Crystal  Symmetry  Method  Cell volume per atom [Å³ per atom]  experiment
C5H11N  P21/c  r²SCAN+rVV10  7.5  volume = 8.03 Å³/atom (150 K, diffraction)
Ti3VCo2  P4/mmm  r2SCAN meta-GGA  14.0  -
LiNi3Si  Cmcm  r2SCAN meta-GGA  10.3  -
Y6Fe  Pnma  r2SCAN meta-GGA  30.6  -